{"compound": "Heusler TiCo2Mn", "space_group": "#225", "system": "under +2.4% shear between [110] and [001]", "method": "PET-OMat-S (machine-learned potential)", "energy relative to the unstrained cell [meV/atom]": 2.323, "shear stress [GPa]": 2.493}
{"compound": "RbFe3F10", "space_group": "I-42m", "method": "PBE+U", "largest spin moment on one atom [μB]": 4.430}
{"compound": "boron phosphide", "space_group": "#42", "method": "LDA", "volume [Å³/atom]": 15.9, "expt.": "BP (F-43m): volume = 11.68 Å³/atom (diffraction)"}
{"compound": "Ge6TeSe5", "space_group": "#8", "system": "[001] axis strained uniaxially by +2.4%", "method": "PBEsol", "longest distance from Te to its first shell of neighbours [Å]": 2.991, "mean transverse strain [%]": -1.207}
{"compound": "SnSi2Ge3", "space_group": "Imm2", "system": "+2.4% biaxial strain in the (001) plane", "method": "PBEsol", "lattice constant a [Å]": 4.139, "lattice constant b [Å]": 12.41, "lattice constant c [Å]": 5.612, "density [g/cm³]": 4.527, "mean distance to the nearest neighbour [Å]": 2.451, "shortest distance from Sn to its first shell of neighbours [Å]": 2.611}
{"compound": "In2YAlN4", "space_group": "#40", "method": "LDA", "formation energy [eV/atom]": -0.93}
{"compound": "MgPb", "space_group": "#51", "system": "under biaxial strain of +3% in the (001) plane", "method": "MACE-MPA-0 (machine-learned potential)", "remark": "doubtful: the result may have an error that comes from the set-up or the analysis; without LO-TO splitting", "highest zone-center phonon [cm-1]": 155}
{"compound": "Cu2InAlO4", "space_group": "#164", "method": "PBEsol", "remark": "without LO-TO splitting", "highest zone-center phonon [cm-1]": 747}
{"compound": "ordered WSi1.5Ge0.5", "space_group": "#38", "system": "under biaxial strain of +0.8% in the (001) plane", "method": "r2SCAN", "lattice constant a [Å]": 4.622, "lattice constant b [Å]": 4.622, "lattice constant c [Å]": 7.874, "density [g/cm³]": 10.36, "mean distance to the nearest neighbour [Å]": 2.599, "shortest distance from Si to its first shell of neighbours [Å]": 2.567}
{"compound": "BeZnSeTe", "space_group": "Pmm2", "method": "PBE+D3(BJ)", "bulk modulus [GPa]": 27}
{"compound": "tetragonal yttrium oxychloride", "method": "GW (G0W0@PBE)", "theoretical smallest direct gap [eV]": 6.832}
{"compound": "Cr2PBr2I", "space_group": "Pmm2", "system": "spins alternating (110) planes", "method": "LDA", "magnetic moment [μB/atom]": 0.00}